Calculated properties

r²SCAN+rVV10 run on BiCdO2Cl (P2_1/m) finished: density = 6.96 g/cm³, energy above competing phases = -6 meV/atom, cohesive energy = 3.58 eV/atom
r²SCAN run on scheelite-type scandium vanadate finished: net magnetic moment = 0.0 μB/atom
r²SCAN+rVV10 run on PtCd3Zn (P2_13) finished: volume = 18 Å³/atom
HSE06 run on wurtz-stannite Cu2HgSiS4 finished: theoretical least direct gap = 1.68 eV, theoretical band gap with spin-orbit coupling = 1.68 eV
PBE run on CaRu2Si2 (I4/mmm) finished: density = 5.79 g/cm³, energy above competing phases = -196 meV/atom, cohesive energy = 5.62 eV/atom, states at Fermi level = 0.31 per eV per atom
r²SCAN run on ScCo4Zn (F-43m) finished: net magnetic moment = 1.0 μB/atom
r²SCAN run on BaAuGe3 (I4mm) finished: theoretical band gap = 0.0 eV
r²SCAN+U run on potassium ferrite (KFeO2) (R32) finished: volume = 19 Å³/atom; vs experiment: KFeO2 (Pbca): volume = 15.55 Å³/atom (diffraction)
HSE06 run on Tm6C2O5 (R-3m) (remark: 4f levels left out) finished: theoretical band gap = 0.9 eV
PBE run on LiBaF3 (Pm-3m) finished: density = 5.09 g/cm³, energy above competing phases = 29 meV/atom, cohesive energy = 4.88 eV/atom; vs experiment: density = 5.237 g/cm³ (single crystal, 293 K, X-ray density)
r²SCAN+rVV10 run on La2SnI2 (R-3m) finished: density = 5.38 g/cm³, energy above competing phases = -14 meV/atom, cohesive energy = 4.39 eV/atom
HSE06 run on ordered Na0.5Li1.5SO4 (P2) finished: theoretical least direct gap = 7.80 eV, density = 2.33 g/cm³, energy above competing phases = 40 meV/atom